Formula & Symmetry & System & observed & Method & Remark & Result \\
\hline
tau-Co20Al3B6 & - & - & ordered moment 0.6 μB (for Co, thermomagnetic measurement) & PBEsol+SOC & - & DOS near E_F (about ±0.4 eV) 1.100 states/eV per atom; highest spin magnetic moment among all atomic sites 1.106 μB; largest absolute orbital contribution to an atom's magnetic moment 0.051 μB \\
tetragonal HfRhNiZn(100) surface & I-4m2, tetragonal & 6.0 Å thin film & - & AM05 & - & electron work function 3.77 eV \\
tetragonal Ni9Zn2Sb & P4/mmm, tetragonal & neutral zinc vacancy (V(Zn)), calculated in a cell of 48 atoms & - & GGA-PBEsol & - & DOS near E_F (about ±0.4 eV) 1.119 states/eV per atom; near-E_F spin polarization -31.33 %; net spin magnetic moment per cell 10.7 μB; highest spin magnetic moment among all atomic sites 0.544 μB \\
orthorhombic Ba3ZrTi2O9 & Amm2, orthorhombic & hydrogen at the oxygen position (H(O)) (next to 1 Ti), substitution level 1/18 & - & r2SCAN+D3(BJ)-ATM & - & substitution energy 4.77 eV \\
orthorhombic Zr2CoNiPd2Ge3 & Amm2, orthorhombic & - & - & rSCAN & doubtful: it includes the strain energy of another functional's geometry & E_f -0.57 eV per atom \\
rhombohedral RbMoBr6 & R-3m, rhombohedral & - & - & GGA-PBEsol & - & DOS near E_F (about ±0.4 eV) 0.499 states/eV per atom; near-E_F spin polarization 74.48 %; highest spin magnetic moment among all atomic sites 0.877 μB \\
monoclinic Sr4RhAg2(110) surface & C2/m, monoclinic & 13.2 Å thin film & - & HSE06 & - & electron work function 2.61 eV \\
monoclinic WMoSTe3 & Pm, monoclinic & - & - & r2SCAN-L & - & DOS near E_F (about ±0.4 eV) 0.306 states/eV per atom \\
orthorhombic TaNbW6S12Se4 & Imm2, orthorhombic & - & - & r2SCAN+D3(BJ) & - & DOS near E_F (about ±0.4 eV) 0.195 states/eV per atom; ΔE_mix vs. P-6m2 NbW3S6Se2 and P-6m2 TaW3S6Se2 -0.276 meV/atom \\
orthorhombic Pd4Ag & Immm, orthorhombic & - & - & PET-OMAD-S (machine-learned potential) & - & E_f 0.00 eV per atom \\
orthorhombic W2Si & Fddd, orthorhombic & - & - & HSE06 & doubtful: it includes the strain energy of another functional's geometry & E_f -0.15 eV per atom \\
orthorhombic Cu2ZnSnS4 (copper zinc tin sulfide) & Pmn21, orthorhombic & - & Cu2ZnSnS4 (I-4): formation enthalpy -467.6 kJ/mol, or -0.6058 eV/atom & SOGGA & doubtful: it includes the strain energy of another functional's geometry & E_f -0.45 eV per atom \\
orthorhombic Cd2STe & Pmn21, orthorhombic & neutral cadmium vacancy (V(Cd)) (next to 3 S and 1 Te), 32-atom host supercell, chemical potentials taken from the elemental phases & - & r²SCAN & - & formation energy E_f 3.50 eV \\
Pt7SnSb2 & I4/mmm & - & - & PET-OMat-S (machine-learned potential) & - & c44 45.45 GPa; Poisson's ratio (Hill) 0.365; v_L (polycrystal) 3.820 km/s; polycrystalline shear wave velocity 1.761 km/s; Debye temperature (elastic) 223.0 K \\
tetragonal Mg3HfNi4(110) surface & P4/mmm, tetragonal & 10.9 Å thin film & - & GGA-PBEsol & - & DOS near E_F (about ±0.2 eV) 0.613 states/eV per atom \\
tetragonal Hf3ZrPt4Pd8 & I4/mmm, tetragonal & - & - & r²SCAN & - & theoretical density 14.73 g/cm³; ⟨d_NN⟩ 2.802 Å; a-axis lattice constant 7.939 Å; length of lattice vector c 8.077 Å; mean Hf–neighbor distance (12 nearest neighbors) 2.821 Å; mean Zr–neighbor distance (12 nearest neighbors) 2.829 Å \\
orthorhombic MnPt3Cu(001) surface & Cmcm, orthorhombic & 7.7 Å thin film & - & GGA-PBEsol & not the ground state & electron work function 5.13 eV \\
monoclinic Cs2SrZn2Se4(010) surface & C2/m, monoclinic & 8.4 Å thin film & - & WC & doubtful: it includes the strain energy of another functional's geometry & γ_surf 0.42 J/m2 \\
CoPt8 & I4/mmm & (100) surface, 16.5 Å film & - & GGA-PBEsol & - & DOS near E_F (about ±0.2 eV) 1.458 states/eV per atom; near-E_F spin polarization -26.00 %; highest spin magnetic moment among all atomic sites 2.139 μB \\
Ti2TaP & Cmcm & - & - & GGA-PBEsol & - & B_0 186 GPa \\
tetragonal Ga2Te5 (digallium pentatelluride) & I4/m, tetragonal & - & Ga2Te5 (I4/m): smallest direct gap 1.36 eV (film, optical absorption corrected for scattering) & N12-SX & - & calculated E_g 1.61 eV \\
tetragonal MnNi5P & P4/mmm, tetragonal & copper at the nickel position (Cu(Ni)) (11-fold site), substitution level 1/20 & - & GGA-PBEsol & - & substitution energy 0.62 eV \\
orthorhombic CaAg2GeS4 & I222, orthorhombic & - & - & GGA-PBEsol & - & median optical excitation energy 4.720 eV \\
CsGaH4 & Pnma & (100) surface, 14.8 Å film & - & vdW-DF-cx & doubtful: it includes the strain energy of another functional's geometry & γ_surf 0.23 J/m2 \\
orthorhombic LiO3 (lithium ozonide) & Imm2, orthorhombic & (010) surface, 7.5 Å thin film & - & HISS & - & DOS near E_F (about ±0.2 eV) 0.139 states/eV per atom \\
tetragonal FeZn2 & I41/amd, tetragonal & - & - & MACE-MPA-0 (machine-learned potential) & - & Voigt–Reuss–Hill shear modulus 46.29 GPa; E_VRH 122.0 GPa; c11 146.2 GPa; c12 92.12 GPa; c13 98.60 GPa; c33 137.2 GPa \\
orthorhombic Sc2Ni2Zn & Immm, orthorhombic & - & - & LDA & - & DOS near E_F (about ±0.2 eV) 0.666 states/eV per atom \\
trigonal HfSn3S4Se4 & P3m1, trigonal & neutral sulfur vacancy (V(S)) (site 1 of 4), calculated in a cell of 36 atoms & - & DD-PBE0 & doubtful & calculated largest energy gap near the Fermi level 0.275 eV; net spin magnetic moment per cell 0.498 μB; highest spin magnetic moment among all atomic sites 0.018 μB \\
tetragonal CaRuAsF(101) surface & P4/nmm, tetragonal & 10.8 Å thin film & - & r²SCAN & - & DOS near E_F (about ±0.2 eV) 0.281 states/eV per atom \\
rhombohedral Ag3NO3Se & R3c, rhombohedral & germanium at the selenium position (Ge(Se)), substitution level 1/4 & - & DD-r2SCANH & doubtful & calculated largest energy gap near the Fermi level 1.143 eV \\
tetragonal double perovskite strontium zinc tungstate(100) surface & - & 11.1 Å thin film & - & r²SCAN & - & calculated minimum direct band gap 2.763 eV \\
tetragonal SrCuGaN & P4/nmm, tetragonal & neutral nitrogen-on-gallium antisite (N(Ga)), 32-atom host supercell, chemical potentials taken from the elemental phases & - & GGA-PBEsol & - & formation energy E_f 1.62 eV \\